Computed values

Q: What does PET-MAD-S 1.6 (machine-learned potential) give for Ga5P3As2 in R3m?
A: The elastic constant C44 is 40.58 GPa, the Poisson's ratio (Hill average) is 0.238, the Vickers hardness (empirical estimate) is 6.874 GPa, the longitudinal speed of sound in a polycrystal is 5.347 km/s, the transverse speed of sound in a polycrystal is 3.136 km/s and the elastic Debye temperature is 373.9 K.

Task: estimate the PET-OMat-S (machine-learned potential) result for HgZnTe2 in P-4m2.
Answer: shear modulus (Hill average) 16.98 GPa, Young's modulus (Hill average) 44.20 GPa, elastic constant C11 63.52 GPa, elastic constant C12 17.02 GPa, elastic constant C13 30.46 GPa and elastic constant C33 50.25 GPa

Task: estimate the DFT (LDA) result for PdAuAg6In4 in Cm, No. 8.
Answer: density of states within about 0.4 eV of the Fermi level 0.292 states/eV per atom

Q: What does DFT-PBE give for CdZnSeTe in I-4m2?
A: The volume is 29.6 Å³/atom.

Task: estimate the MACE-MPA-0 (machine-learned potential) result for Sn2N in I41/amd (remark: doubtful: it relaxed to a cell whose proportions differ from the given one's by over 8%).
Answer: volume 19.3 Å³/atom

Task: estimate the DFT-PBEsol result for CuPbAs in P42/mmc.
Answer: lowest optical phonon at the zone centre (negative if imaginary) -83.24 cm⁻¹

Task: estimate the TPSS result for Au2Bi in Fd-3m (at 0.5 GPa).
Answer: density of states within about 0.2 eV of the Fermi level 0.224 states/eV per atom

Task: estimate the SevenNet-l3i5 (machine-learned potential) result for KLiTa2O6 in R3 (+0.75% biaxial strain in the (0001) plane) (remark: doubtful).
Answer: energy relative to the unstrained cell 0.867 meV/atom and mean in-plane stress, positive in tension 1.675 GPa

Task: estimate the DFT-PBEsol result for ZrSnO4 in P-4m2, No. 115.
Answer: volume 11.4 Å³/atom

Q: What does DFT-PBEsol give for NbP in P-6m2 (-0.75% biaxial strain in the (0001) plane)?
A: The density of states within about 0.2 eV of the Fermi level is 0.234 states/eV per atom, the mean Fermi velocity is 3.109 10⁵ m/s, the energy relative to the unstrained cell is 1.685 meV/atom and the mean in-plane stress, positive in tension is -2.200 GPa.

Task: estimate the HSE06@PBE result for PbAl2HfO6 in Imm2, No. 44.
Answer: theoretical band gap 4.56 eV

Q: What does MACE-MPA-0 (machine-learned potential) give for hafnium(III) nitride in P63/mmc, No. 194?
A: The bulk modulus is 271 GPa.
When HfN (rock salt, Fm-3m) is measured, the bulk modulus is 306 GPa.

Q: What does SevenNet-l3i5+D3(BJ) (machine-learned potential) give for InAlO3 in R3m, No. 160?
A: The volume is 11.1 Å³/atom.

Q: What does PET-OMAD-S (machine-learned potential) give for rock-salt gallium mononitride in Fm-3m, No. 225?
A: The elastic Debye temperature is 715.1 K.
As measured, GaN (wurtzite, P63mc) has a Debye temperature of 600 K.

Task: estimate the DFT-r2SCAN result for cubic germanium(II) telluride.
Answer: shear modulus (Hill average) 45.84 GPa, Young's modulus (Hill average) 106.6 GPa, elastic constant C11 161.4 GPa, elastic constant C12 -1.75 GPa and elastic constant C44 30.53 GPa
Experiment gives GeTe (R3m) a shear modulus of 20 GPa (resonant ultrasound spectroscopy at room temperature). Experiment gives GeTe (rhombohedral, R3m) a Young's modulus of 58.5 GPa (ceramic, 300 K, derived from ultrasonic sound velocities).

Task: estimate the DFT-PBE result for CeRhIn5 in P4/mmm, No. 123 (remark: doubtful).
Answer: density of states within about 0.2 eV of the Fermi level 1.001 states/eV per atom

Q: What does DFT-PBE give for ordered ZnCl1.5Br0.5 in P-6m2, No. 187 (remark: doubtful)?
A: The mean electronic relative permittivity is 4.009.

Q: What does PET-OMat-S (machine-learned potential) give for ZrTaSi2 in Pmmm, No. 47?
A: The volume is 16.9 Å³/atom.

Q: What does MACE-MPA-0 (machine-learned potential) give for CdZn6Se2Te5 in R3m, No. 160?
A: The volume is 29.0 Å³/atom.

Q: What does DFT-PBE give for β-B2HfO5 (applied [001]–[010] shear of +4.5%)?
A: The electron effective mass is 2.13 m_e.

Q: What does DFT (LDA) give for Sb4AlGaN3P3 in P3m1?
A: The formation energy is 0.12 eV/atom.

Q: What does DFT (LDA) give for ordered In0.5Ga0.5AlO3 in Cm, No. 8 (biaxially strained by -0.75% in the (010) plane)?
A: The volume is 10.4 Å³/atom.

Task: estimate the DFT (LDA) result for ordered PbSi0.5Ge1.5 in P3m1, No. 156.
Answer: density of states within about 0.2 eV of the Fermi level 0.125 states/eV per atom

Q: What does DFT-r2SCAN give for Cu3Sb2 in Pn-3m?
A: The density of states within about 0.2 eV of the Fermi level is 0.576 states/eV per atom.

Q: What does optB88-vdW give for cobaltosic oxide in Fd-3m, No. 227 (remark: not the ground state)?
A: The largest spin moment on one atom is 2.299 μB.
As measured, it has an ordered moment of 3.02 μB (normal spinel, for Co).

Task: estimate the PET-OMAD-S (machine-learned potential) result for In3GaTe4 in I422 (remark: without LO-TO splitting).
Answer: highest zone-center phonon 183 cm-1

Q: What does DFT-r2SCAN give for ordered ZrGe0.5Si0.5O4 in I-4, No. 82?
A: The formation energy is -3.11 eV/atom.

Q: What does DFT-r2SCAN give for vacancy-ordered double perovskite cesium palladium(IV) bromide?
A: The lowest optical phonon at the zone centre (negative if imaginary) is 44.03 cm⁻¹.

Q: What does rigid-ion Morse (force field) give for SrAl2ZrO6 in R32, No. 155?
A: The volume is 10.4 Å³/atom.

Q: What does PBEsol+D3 give for ordered LiBr0.5Cl0.5 in Imma, No. 74 (remark: doubtful: it includes the strain energy of another functional's geometry)?
A: The formation energy is -1.88 eV/atom.

Task: estimate the DFT-PBE result for a sheet of CdInAlSe4 (on the lattice of CdInAlS4) (remark: doubtful).
Answer: electron affinity 4.02 eV

Q: What does DFT-r2SCAN give for an atomically thin sheet of stannous selenide (remark: doubtful: it relaxed to a cell whose proportions differ from the given one's by over 8%)?
A: The theoretical smallest direct gap is 1.750 eV.